formula & space group & case & method & mean atomic volume [Å³/atom] & experiment \\
\hline
InAl₄Sb₅ & I-4m2 & under biaxial strain of -0.8% in the (001) plane & DFT-LDA & 29.1 & - \\
ScTiAl6 & Fm-3m & - & PET-OMAD-S (machine-learned potential) & 16.1 & - \\
ilmenite-type ZnTiO3 & R-3 & -1.2% biaxial strain in the (0001) plane & DFT (PBEsol) & 10.1 & - \\
NaAlPH & P6₃mc & - & optPBE-vdW & 17.6 & - \\
RbNaZn₂As₂ & P4mm & - & BLYP & 27.4 & - \\
L21 ZrCu₂In & - & at 8 GPa & DFT-LDA & 14.7 & ZrCu2In (Fm-3m) at ambient pressure: volume 16.15 Å³/atom (diffraction) \\
ScGa₂ & P2₁/m & - & HSE06 hybrid DFT & 18.5 & ScGa2 (Imma): volume 18.06 Å³/atom (diffraction) \\
Ca₄MgSe₅ & R-3m & - & HSE06 hybrid DFT & 25.0 & - \\
Lu₃FeSb & Pm-3m & - & OFR2 & 23.9 & - \\
L12 Pt₃In & - & - & SCAN+rVV10 & 15.6 & volume 15.86 Å³/atom (diffraction) \\
MgO₂ & Pnnm & - & DFT (PBEsol) & 9.6 & - \\
InGa2Al3As4Sb2 & Cm & - & r2SCAN meta-GGA & 25.8 & - \\
Ti₄Ir₃PtGe₄ & P-43m & - & DFT (PBEsol) & 17.1 & - \\
Ag₅Pt & Pmmm & - & HSE12s & 17.2 & - \\
Mn₂CoSn & F-43m & - & DFT-LDA & 12.5 & - \\
CdInSbTe & R3m & - & DFT (PBEsol) & 34.5 & - \\
CsLuO₂ & P6₃/mmc & - & HSE06 hybrid DFT & 17.7 & - \\
FePdCu2 & P4mm & - & EAM (force field) & 12.7 & - \\
NbAgCo₄ & F-43m & - & MACE-MPA-0 (machine-learned potential) & 12.8 & - \\
Rb₂PdS₂ & Immm & uniaxial [100] strain of +0.5% & DFT (PBEsol) & 25.7 & - \\
Sn₂Si₇C & R3m & under biaxial strain of -1.5% in the (0001) plane & r2SCAN meta-GGA & 20.1 & - \\
MnInAl & Pmmm & - & PET-OMat-S (machine-learned potential) & 18.5 & - \\
PtCuTe4 & P2/m & - & r2SCAN+D3(BJ)-ATM & 24.4 & - \\
La₃P₂O & Immm & - & MACE-MPA-0 (machine-learned potential) & 23.9 & - \\